{"formula": "Nb₂MnB₂", "sg": "P4/mbm, No. 127", "xc": "GGA-PBE", "magnetization M [μB/atom]": 0.1}
{"formula": "PtNi₄Si₁₀", "sg": "R3̄m, No. 166", "xc": "GGA-PBE", "electronic density of states near the Fermi level (within about 0.4 eV) [states/eV per atom]": 0.286}
{"formula": "Cr₃Ge", "sg": "Pm3̄m, No. 221", "case": "-2.25% biaxial strain parallel to (111)", "xc": "GGA-PBE", "atomic volume [Å^3/atom]": 12}
{"formula": "fluorite-type SnO₂", "sg": "Fm3̄m, No. 225", "lab value": "SnO2 (rutile, P42/mnm): formation enthalpy = -138.8 kcal/mol", "xc": "GGA-PBEsol", "E_f [eV per atom]": -1.5}
{"formula": "LiMo3S6", "sg": "P-3m1", "xc": "PBE+D3(BJ)", "atomic volume [Å^3/atom]": 16}
{"formula": "Ag₂CuSn", "sg": "P2₁/m, No. 11", "case": "under uniaxial strain of +1% in the [001] direction", "xc": "GGA-PBE", "electronic density of states near the Fermi level (within about 0.2 eV) [states/eV per atom]": 0.248}
{"formula": "WMo₃C₄", "sg": "P6₃/mmc, No. 194", "case": "-1.2% biaxial strain parallel to (0001)", "xc": "PET-OMAD-S (machine-learned potential)", "E_strained − E_unstrained [meV/atom]": 6.253, "mean in-plane stress σ_∥ (positive = tensile) [GPa]": -8.308}
{"formula": "scacchite (MnCl₂)", "xc": "PBE+D2", "remark": "not the ground state", "magnetization M [μB/atom]": 1.7}
{"formula": "CoBi₂FeO₆", "sg": "C2/m, No. 12", "xc": "GGA-PBEsol", "atomic volume [Å^3/atom]": 11}
{"formula": "HfTi₃O₈", "sg": "C2/m, No. 12", "case": "+1.6% axial strain along [001] at fixed cross-section", "xc": "GGA-PBE", "remark": "doubtful", "conduction-band effective mass [mₑ]": 0.99}
{"formula": "Ba₂Sn₂N₃F₃", "sg": "Cm, No. 8", "xc": "PET-MAD-S 1.6 (machine-learned potential)", "Voigt–Reuss–Hill shear modulus [GPa]": 43.68, "modulus of elasticity (Hill average) [GPa]": 110.0, "ν_H": 0.259, "polycrystalline longitudinal elastic wave velocity v_l [km/s]": 4.681, "speed of sound (shear waves, polycrystal) [km/s]": 2.671, "Debye temperature from elastic wave velocities [K]": 346.6}
{"formula": "V₂WMoS₈", "sg": "Pmm2, No. 25", "case": "+3% biaxial strain in (010), no Poisson relaxation", "xc": "PBE+D3(BJ)", "theoretical bandgap energy [eV]": 0.0}
{"formula": "CdCoCl₄", "sg": "C2/m, No. 12", "xc": "rev-vdW-DF2", "atomic volume [Å^3/atom]": 22}
{"formula": "AuPb₂Ge₂", "sg": "Aea2, No. 41", "xc": "DFT-LDA", "theoretical bandgap energy [eV]": 0.0}
{"formula": "zincblende ZnS", "case": "under 3 GPa pressure", "lab value": "ZnS (F-43m) at ambient pressure: electronic permittivity = 5.13; ZnS (cubic, F-43m) at ambient pressure: refractive index = 2.35 (at 633 nm, bulk, mean index); ZnS (wurtzite, P63mc) at ambient pressure: size of the birefringence = 0.004 (single crystal, at 1400 nm)", "xc": "GGA-PBEsol", "relative permittivity ε_r (electronic contribution, averaged over directions)": 6.054, "isotropically averaged refractive index n(λ → ∞)": 2.461, "n_e − n_o": 0.000}
{"formula": "ZrWO₅", "sg": "I4mm, No. 107", "case": "at the lattice parameters of TiWO₅", "xc": "GGA-PBE", "conduction-band effective mass [mₑ]": 0.42}
{"formula": "InGaPAs", "sg": "Pmm2", "xc": "DFT-LDA", "E_f [eV per atom]": -0.3}
{"formula": "BaSr₂Sn₃O₆", "sg": "C2, No. 5", "case": "-2.4% biaxial strain parallel to (001)", "xc": "DFT-LDA", "remark": "doubtful: the gap is so narrow that the bands may be crossed or inverted", "theoretical minimum direct energy gap [eV]": 0.093}
{"formula": "Mg₂SiGeO₆", "sg": "R3, No. 146", "case": "+0.5% biaxial strain parallel to (0001)", "xc": "DFT-LDA", "remark": "without LO-TO splitting", "highest phonon wavenumber at q = 0 (without LO–TO splitting) [cm⁻¹]": 742}
{"formula": "alpha-quartz SiO₂", "sg": "P3₁21, No. 152", "lab value": "C33 = 107.7 GPa (α-quartz, single crystal), C44 = 57.9 GPa (α-quartz, 298 K, constant electric field), longitudinal speed of sound = 6.05 km/s (quartz, isotropic average), transverse speed of sound = 4.09 km/s (295 K, Voigt-Reuss-Hill average of measured elastic constants), Debye temperature = 572 K (α, calorimetric, from low-temperature specific heat)", "xc": "GGA-PBE", "c33 [GPa]": 89.29, "c44 [GPa]": 52.09, "polycrystalline longitudinal elastic wave velocity v_l [km/s]": 5.910, "speed of sound (shear waves, polycrystal) [km/s]": 4.100, "Debye temperature from elastic wave velocities [K]": 559.1}
{"formula": "Ni", "sg": "Fm-3m", "lab value": "shear modulus = 76 GPa (fcc), Young's modulus = 207 GPa, C11 = 245 GPa (fcc)", "xc": "GGA-PBE", "electronic density of states near the Fermi level (within about 0.2 eV) [states/eV per atom]": 1.627, "average v_F [10⁵ m/s]": 2.898, "spin polarization P close to the Fermi level [%]": -78.66, "Voigt–Reuss–Hill shear modulus [GPa]": 95.05, "modulus of elasticity (Hill average) [GPa]": 245.7, "c11 [GPa]": 275.7}
{"formula": "ZnSCl", "sg": "P2₁/m, No. 11", "xc": "PET-OMat-S (machine-learned potential)", "remark": "doubtful: it includes the strain energy of another functional's geometry", "E_f [eV per atom]": -0.7}
{"formula": "KNaCr₂Se₄", "sg": "C2/m, No. 12", "case": "moments aligned ferromagnetically", "xc": "GGA-PBEsol", "magnetization M [μB/atom]": 0.8}
{"formula": "L10 PtZn", "sg": "P4/mmm", "case": "at 3 GPa", "xc": "GGA-PBE", "frequency of the lowest Γ-point optical mode (negative values denote imaginary frequencies) [cm⁻¹]": 154.5}
{"formula": "Sn₅Ge₄Si", "sg": "Cm, No. 8", "xc": "DFT-LDA", "remark": "without LO-TO splitting", "highest phonon wavenumber at q = 0 (without LO–TO splitting) [cm⁻¹]": 364}
{"formula": "InAl3N4", "sg": "P3m1", "xc": "HSE06@PBE", "theoretical bandgap energy [eV]": 2.6}
{"formula": "IrCu", "sg": "Cmmm, No. 65", "xc": "MACE-MPA-0 (machine-learned potential)", "atomic volume [Å^3/atom]": 14}
{"formula": "CsLuSn₂O₆", "sg": "Amm2, No. 38", "case": "under 1.5 GPa pressure", "xc": "GGA-PBEsol", "theoretical minimum direct energy gap [eV]": 1.599}
{"formula": "Cd₂ZnS₃", "sg": "I4̄m2, No. 119", "case": "+3% biaxial strain parallel to (001)", "xc": "AM05", "theoretical bandgap energy [eV]": 1.4}
{"formula": "CrMoO₆", "case": "freestanding sheet, strained -0.5% along both in-plane axes", "xc": "rSCAN", "remark": "doubtful", "VBM depth below vacuum [eV]": 9.1}
{"formula": "LaMnSi₂", "sg": "Cmcm, No. 63", "case": "+2% biaxial strain parallel to (010)", "lab value": "LaMnSi2 (Cmcm): net moment = 0.45 μB/atom (extrapolated to infinite field, at 4.2 K, by magnetic measurements, on a polycrystal)", "xc": "GGA-PBE", "magnetization M [μB/atom]": 0.4}
{"formula": "Zr₄Cu₄HgGe", "sg": "Cmmm, No. 65", "xc": "GGA-PBE", "remark": "doubtful: it includes the strain energy of another functional's geometry", "E_f [eV per atom]": -0.3}